Simulation summary

In experiments on unstrained RuAl (Pm-3m), the resistivity is 14.3 μΩ cm (polycrystal, 300 K, van der Pauw). When RuAl (space group P213) (on the lattice of PtAl) is calculated with PBEsol, the resistivity ρ at 300 K is 58.5 μΩ-cm.